DFT results

Q: What does HSEsol give for Tl7AgSn8P8S32 [P1]?
A: The E_f is -0.42 eV atom⁻¹.

Q: What does DFT-HSE06 give for Hf2GeSiO8 [I-4]?
A: The E_f is -2.95 eV atom⁻¹.

Q: What does DFT-r2SCAN give for Cs2Pd(IO3)6 [R-3]?
A: The E_f is -0.57 eV atom⁻¹.

Task: estimate the r2SCAN+rVV10 result for defect chalcopyrite HgIn2Te4.
Answer: E_f -0.38 eV atom⁻¹

Task: estimate the r2SCAN0 result for LiBiO3 [Pccn].
Answer: E_f -1.27 eV atom⁻¹

Task: estimate the DFT-r2SCAN result for CeTh2O6 [Immm].
Answer: E_f -4.03 eV atom⁻¹

Task: estimate the r2SCAN+D4 result for α-germanium monoselenide [Pnma].
Answer: E_f -0.22 eV atom⁻¹
As measured, GeSe (Pnma) has a formation enthalpy of -50.3 kJ/mol (298.15 K, fluorine combustion calorimetry).

Task: estimate the r2SCAN+rVV10 result for MgHg2Se3 [Cc].
Answer: E_f -0.62 eV atom⁻¹

Q: What does DFT-r2SCAN give for tau-Ni20AlB14?
A: The E_f is -0.28 eV atom⁻¹.

Task: estimate the r2SCAN+U result for Na4Ni5O10 [P-1].
Answer: E_f -1.28 eV atom⁻¹

Task: estimate the r2SCAN+rVV10 result for Eu2PdGe [Amm2].
Answer: E_f -0.74 eV atom⁻¹

Q: What does DFT-r2SCAN give for BaLaAlO4 [P2_12_12_1]?
A: The E_f is -3.41 eV atom⁻¹.

Task: estimate the DFT-r2SCAN result for ThIr2 [Fd-3m].
Answer: E_f -0.86 eV atom⁻¹
In the lab, ThIr2 (Fd-3m) shows a formation enthalpy of -234 kJ/mol (give or take 0.035, by high-temperature direct synthesis calorimetry).

Q: What does DFT-PBEsol give for ScNbGe [P4/nmm]?
A: The E_f is -0.69 eV atom⁻¹.

Task: estimate the DFT-r2SCAN result for Y4TiN5 [I4/mmm].
Answer: E_f -1.84 eV atom⁻¹

Task: estimate the DFT-PBEsol result for TiCd [P4/nmm].
Answer: E_f -0.08 eV atom⁻¹